Computed values

Calculations on SnSiO₄ in No. 113 with rigid-ion Morse (force field) yield a bulk modulus B of 250 GPa.
Calculations on dhcp palladium with GFN1-xTB (tight binding) yield a bulk modulus B of 148 GPa. Measurements on Pd (Fm-3m) find a bulk modulus of 180.8 GPa (300 K).
Calculations on Ag₆ZnSn in No. 25 with DFT-PBEsol yield a bulk modulus B of 107 GPa.
With DFT-r2SCAN, we obtain for In₃P₂Sb in No. 156 a bulk modulus B of 56 GPa.
Calculations on LiPt in Pm-3m with DFT-PBE yield a bulk modulus B of 110 GPa.
With MACE-MPA-0 (machine-learned potential), we obtain for Co2ZrPt2 in I4/mmm a bulk modulus B of 164 GPa.
Calculations on CSi₉ in No. 119 with DFT-PBE yield a bulk modulus B of 99 GPa.
With DFT-PBE, we obtain for TaNbN2 in Imm2 a bulk modulus B of 325 GPa.
Calculations on Al₅NP₄ in No. 44 with PET-OMAD-S (machine-learned potential) yield a bulk modulus B of 94 GPa.
Calculations on MgCaCl₄ in No. 10 with PBE+D3(BJ) yield a bulk modulus B of 21 GPa.
Calculations on tungsten mononitride in No. 187 (on the lattice of TaN) with DFT-PBEsol yield a bulk modulus B of 319 GPa. Measurements on unstrained WN (P-6m2) find a bulk modulus of 383 GPa.
With DFT-PBE, we obtain for zirconium(IV) oxide in No. 137 a bulk modulus B of 166 GPa. In experiments on ZrO2 (ZrO2 type, 7-coordinated, P21/c), the bulk modulus is 210 GPa.
Calculations on ZnCd₃Te₄ in No. 215 with WC yield a bulk modulus B of 45 GPa.
With GFN1-xTB (tight binding), we obtain for NbW₂MoSe₈ in No. 25 a bulk modulus B of 52 GPa.
With SevenNet-0 (machine-learned potential), we obtain for gallium sesquioxide in No. 148 a bulk modulus B of 158 GPa. As measured, Ga2O3 (β, C2/m) has a bulk modulus of 202 GPa.
Calculations on In₂AlP₃ in No. 119 with PET-OMat-S (machine-learned potential) yield a bulk modulus B of 66 GPa.
With DFT-PBEsol, we obtain for gold in No. 225 a bulk modulus B of 177 GPa. Experiment gives it a bulk modulus of 171 GPa.
Calculations on ZrPtSi in No. 216 with PET-OMat-S+D3(BJ) (machine-learned potential) yield a bulk modulus B of 160 GPa.
With PET-OMat-S (machine-learned potential), we obtain for WNb₃Mo₂C₃ in No. 156 a bulk modulus B of 240 GPa.
With PET-OMat-S (machine-learned potential), we obtain for SnSi₅C₆ in No. 156 a bulk modulus B of 183 GPa.
With PET-OMat-S (machine-learned potential), we obtain for SnGe₃Si₂N₈ in No. 6 a bulk modulus B of 140 GPa.
Calculations on In₆As₅Sb in No. 156 with PET-OMat-S (machine-learned potential) yield a bulk modulus B of 46 GPa.
With PET-OMat-S (machine-learned potential), we obtain for TaWGe2Si2 in C2 a bulk modulus B of 174 GPa.
Calculations on zinc-blende AlP in F-43m with GFN1-xTB (tight binding) yield a bulk modulus B of 70 GPa. Experimentally, it has a bulk modulus of 95 GPa.